Computed values

Ge3Sn4C3 [R3m] (at 10 GPa) was studied in DFT (PBEsol), where its average volume per atom equals 17.0 A^3/atom.
Within rev-vdW-DF2, rhombohedral HfTiSnS6 [No. 148] is found to have an average volume per atom of 21.6 A^3/atom.
monoclinic YLuH2O2S2 [No. 6] (+2.4% biaxial strain in the (001) plane) was studied in DFT (r2SCAN), where its average volume per atom equals 15.5 A^3/atom.
Within DFT-LDA, face-centered cubic argon is found to have an average volume per atom of 29.7 A^3/atom.
Within rev-vdW-DF2, hexagonal LuHI2 [No. 194] (-0.8% uniaxial strain along [11-20]) is found to have an average volume per atom of 25.1 A^3/atom.
Within hybrid DFT (HSE06), monoclinic MgIn2Se2Te2 [No. 5] (-3.6% biaxial strain in the (001) plane) is found to have an average volume per atom of 31.2 A^3/atom.
Within SevenNet-0+D3(BJ) (machine-learned potential), tetragonal CdHfF6 [No. 123] (-2.25% biaxial strain in the (001) plane) is found to have an average volume per atom of 20.0 A^3/atom.
Within GFN1-xTB (tight binding), trigonal ordered In0.25Ga0.75P [No. 156] is found to have an average volume per atom of 23.2 A^3/atom.
Al5As2Sb3 [R-3m] (+2% uniaxial strain along [0001]) was studied in DFT (PBEsol), where its average volume per atom equals 21.2 A^3/atom.
Within MACE-MPA-0 (machine-learned potential), tetragonal Fe2NiSn [No. 123] is found to have an average volume per atom of 13.8 A^3/atom.
AgZrPO5 [C2/c] was studied in DFT (r2SCAN), where its average volume per atom equals 13.3 A^3/atom.
orthorhombic Zn2Al [No. 71] was studied in DFT (PBEsol), where its average volume per atom equals 15.0 A^3/atom.
Within PET-OMAD-S (machine-learned potential), hexagonal Ti4CdC3 [No. 194] is found to have an average volume per atom of 12.3 A^3/atom.
tetragonal YTi2Ir2 [No. 139] was studied in hybrid DFT (HSE06), where its average volume per atom equals 19.1 A^3/atom.
rhombohedral Sc2MnTiO6 [No. 146] was studied in DFT (PBEsol), where its average volume per atom equals 11.1 A^3/atom.
tetragonal UPSe [No. 129] (+0.8% uniaxial strain along [001]) was studied in DFT (r2SCAN), where its average volume per atom equals 21.8 A^3/atom. Measurements on unstrained UPSe (P4/nmm) find a volume of 21.30 Å³/atom (diffraction).
Within PET-MAD-S 1.6 (machine-learned potential), hexagonal Pb3Si3N8 [No. 174] (-0.8% biaxial strain in the (0001) plane) is found to have an average volume per atom of 13.7 A^3/atom.
corundum-type vanadium sesquioxide [No. 167] (+3% uniaxial strain along [11-20]) was studied in SevenNet-0 (machine-learned potential), where its average volume per atom equals 10.8 A^3/atom. When unstrained V2O3 (R-3c) is measured, the volume is 9.91 Å³/atom (diffraction).
hexagonal tin monosulfide (SnS) [No. 194] was studied in DFT-LDA, where its average volume per atom equals 23.0 A^3/atom. Measurements on SnS (Pnma) find a volume of 24.31 Å³/atom (diffraction).
trigonal NiRh2Ti3 [No. 164] was studied in PET-OMat-S (machine-learned potential), where its average volume per atom equals 14.6 A^3/atom.
Within vdW-DF3-opt1, tetragonal Pd2CuSn [No. 123] (at 6 GPa) is found to have an average volume per atom of 14.8 A^3/atom.
Within DFT (PBEsol), orthorhombic ordered Y3Au2Al0.5Ga0.5 [No. 69] is found to have an average volume per atom of 22.4 A^3/atom.
rhombohedral SrGeBr6 [No. 166] was studied in SOGGA, where its average volume per atom equals 35.5 A^3/atom.
Within rev-vdW-DF2, tetragonal bismuth ferrite (BiFeO3) [No. 99] (+1.2% uniaxial strain along [110]) is found to have an average volume per atom of 13.2 A^3/atom. When unstrained BiFeO3 (R3c) is measured, the volume is 12.36 Å³/atom (296 K, diffraction).
orthorhombic dicobalt carbide (Co2C) [No. 58] (-0.75% uniaxial strain along [100]) was studied in PET-OMAD-S (machine-learned potential), where its average volume per atom equals 8.7 A^3/atom. Measurements on unstrained Co2C (Pnnm) find a volume of 9.38 Å³/atom (diffraction).
Within rVV10, triclinic C23H25NO4 [No. 2] (at 2 GPa) (remark: doubtful: the cell isn't fully relaxed) is found to have an average volume per atom of 8.3 A^3/atom. Measurements on C23H25NO4 (P-1) at ambient pressure find a volume of 9.66 Å³/atom (173 K, diffraction).
cubic LuPt2Al [No. 225] was studied in BEEF-vdW, where its average volume per atom equals 17.8 A^3/atom.
Within SevenNet-0 (machine-learned potential), cubic LuV4Cu3O12 [No. 204] is found to have an average volume per atom of 10.1 A^3/atom.
Within DFT (r2SCAN), trigonal Ti2WPt3 [No. 156] (at 6 GPa) (remark: doubtful) is found to have an average volume per atom of 15.3 A^3/atom.
triclinic C16H8N2 [No. 2] (at 1 GPa) was studied in PET-MAD-S 1.6+D3(BJ) (machine-learned potential), where its average volume per atom equals 9.6 A^3/atom. As measured, C16H8N2 (P-1) at ambient pressure has a volume of 10.38 Å³/atom (103 K, diffraction).
Within DFT (r2SCAN), monoclinic YAlN2 [No. 12] is found to have an average volume per atom of 12.0 A^3/atom.
Within DFT (PBEsol), Ga3Al5PAs7 [R3m] is found to have an average volume per atom of 22.5 A^3/atom.